Crystal & Symmetry & Case & experiment & Theory & Remark & Result \\
\hline
CuInAl3GaO8 & R3m & -0.5% biaxial strain in the (0001) plane & - & DFT-PBEsol & - & calculated band gap 0.00 eV \\
MgSiO3 & R3c & at 6 GPa & MgSiO3 (enstatite, Pbca) at ambient pressure: thermal conductivity = 4.5 W/(m K) (298 K, average of literature measurements, mostly 20-35 C), thermal conductivity = 4.47 W/(m K) (293 K), thermal conductivity = 4.34 W/(m K) (293 K) & PET-OMat-S (machine-learned potential) & - & Tr(κ$_{L}$)/3 at room temperature 18.79 W/(m K); κ$_{L}$ perpendicular to c at room temperature 19.23 W/(m K); c-axis lattice thermal conductivity at room temperature 17.90 W/(m K); mean phonon thermal conductivity κ$_{ph}$ at room temperature, excluding phonon-isotope scattering 19.09 W/(m K) \\
Mo7 Ta1 & Im$\bar{3}$m, #229 & - & - & DFT-r2SCAN & - & density of states within about 0.2 eV of the Fermi energy 0.559 states/eV per atom \\
Cu1 Ni1 Sn4 & P4/mmm, #123 & - & - & TM & - & density of states within about 0.2 eV of the Fermi energy 0.367 states/eV per atom \\
SrCa2Se3 & P-3m1 & - & - & DFT-r2SCAN & - & conduction-band effective mass 0.40 m_e \\
Bi3 Sr2 & Immm, #71 & - & - & DFT-HSE06 & without LO-TO splitting & highest optical phonon frequency at Γ 125 cm^-1 \\
In5P2As2Sb & R3m & - & - & DFT-PBEsol & - & volume per atom 28.2 Å³/atom \\
Cu2 In1 Mg3 & P4/mmm, #123 & - & - & MACE-MPA-0 (machine-learned potential) & - & volume per atom 18.1 Å³/atom \\
Cd1 P1 Sb1 Si1 & I2$_{1}$2$_{1}$2$_{1}$, #24 & - & - & WC & doubtful: it includes the strain energy of another functional's geometry & ΔE$_{f}$ -0.01 eV/atom \\
Ti2SiGe & P2/m & - & - & PET-OMAD-S (machine-learned potential) & - & lowest optical phonon frequency at Γ (imaginary shown as negative) 126.6 cm^-1 \\
Mn2FeCoAl8 & I4/mmm & - & - & DFT-r2SCAN & doubtful & volume per atom 13.3 Å³/atom \\
Au2 Sc3 Sn3 & P$\bar{6}$2m, #189 & - & - & AM05 & - & ΔE$_{f}$ -0.71 eV/atom \\
As1 In5 P1 Sb3 & R3m, #160 & - & - & DFT-HSE06 & - & volume per atom 31.8 Å³/atom \\
Au1 Hf2 V1 & P4/mmm, #123 & - & - & DFT-HSE06 & - & ΔE$_{f}$ -0.21 eV/atom \\
Cd3 Mg3 S2 Se4 & P3m1, #156 & - & - & DFT-HSE06 & - & calculated lowest direct bandgap 2.247 eV; hole effective mass m$_{h}$* harmonically averaged over directions 0.514 m_e \\
C1 Ge1 Si2 & Pmn2$_{1}$, #31 & +2.4% uniaxial strain along [010] & - & DFT-HSE06 & - & calculated band gap 0.00 eV \\
Ni4PtAl5 & P4/mmm & - & - & r2SCAN+rVV10 & doubtful: it includes the strain energy of another functional's geometry & ΔE$_{f}$ -0.74 eV/atom \\
As1 F6 O2 P1 & P$\bar{1}$, #2 & - & - & rVV10 & - & volume per atom 13.2 Å³/atom \\
AuCuSi & F-43m & - & - & DFT-PBEsol & - & density of states within about 0.2 eV of the Fermi energy 0.358 states/eV per atom; mean Fermi velocity ⟨v$_{F}$⟩ 11.20 10⁵ m/s; Voigt–Reuss–Hill shear modulus 31.43 GPa; Young's modulus (Voigt–Reuss–Hill average) 87.65 GPa; C$_{11}$ 170.0 GPa; C$_{12}$ 122.7 GPa \\
CoRuAu2 & I-4m2 & on the lattice of RuRhAu2 & - & DFT (LDA) & - & density of states within about 0.2 eV of the Fermi energy 1.132 states/eV per atom; mean Fermi velocity ⟨v$_{F}$⟩ 2.409 10⁵ m/s; spin polarization near the Fermi level -25.65 %; max. atomic spin moment m$_{s}$ 1.743 Bohr magnetons \\
Ruddlesden-Popper barium orthostannate & I4/mmm, #139 & +1% uniaxial strain along [110] & - & DFT-PBEsol & - & static dielectric constant κ 20.6 \\
Al4 V2 Y1 & I4/mmm, #139 & - & - & DFT-HSE06 & doubtful: it includes the strain energy of another functional's geometry & ΔE$_{f}$ -0.42 eV/atom \\
PdTe & Cmcm & - & PdTe (P63/mmc): volume = 21.17 Å³/atom (diffraction) & DFT-HSE06 & - & volume per atom 23.1 Å³/atom \\
Ga5As2Sb3 & R3m & - & - & DFT-HSE06 & - & ΔE$_{f}$ -0.30 eV/atom \\
Ag1 Ba1 Sn1 & P6$_{3}$/mmc, #194 & - & - & MACE-MPA-0 (machine-learned potential) & - & Voigt–Reuss–Hill shear modulus 14.61 GPa; Young's modulus (Voigt–Reuss–Hill average) 36.50 GPa; C$_{11}$ 51.79 GPa; C$_{12}$ 20.98 GPa; C$_{13}$ 17.10 GPa; C$_{33}$ 23.80 GPa \\
ordered Mg$_{0.5}$Zn$_{0.5}$I & P6$_{3}$/mmc, #194 & - & - & vdW-DF3-opt2 & - & ΔE$_{f}$ -0.77 eV/atom \\
Cu1 O1 S1 Y1 & P4/nmm, #129 & at 5 GPa & - & DFT-PBEsol & - & static dielectric constant κ 17.3 \\
Cr2 N1 Ni1 Pt1 & P4/mmm, #123 & - & - & DFT-HSE06 & - & calculated band gap 0.00 eV \\
Mg5SSe4 & R3m & - & - & PET-OMat-S (machine-learned potential) & - & Voigt–Reuss–Hill shear modulus 15.86 GPa; Young's modulus (Voigt–Reuss–Hill average) 42.69 GPa; C$_{11}$ 71.75 GPa; C$_{12}$ 35.47 GPa; C$_{13}$ 30.87 GPa; C$_{33}$ 78.04 GPa \\
Cd6 S4 Se1 Te1 & P3m1, #156 & - & - & PET-OMat-S (machine-learned potential) & - & C$_{44}$ 13.63 GPa; Poisson's ratio (Hill) 0.349; polycrystalline longitudinal sound velocity 3.732 km s⁻¹; polycrystalline shear wave velocity 1.797 km s⁻¹; Debye temperature from elastic wave velocities 197.3 K \\
CsLiTe & P-6m2 & - & - & DFT-r2SCAN & doubtful & hole effective mass m$_{h}$* harmonically averaged over directions 0.913 m_e \\
ordered Cs$_{0.4}$Li$_{0.6}$H & C2/m, #12 & - & - & mTASK & - & conduction-band effective mass 0.97 m_e \\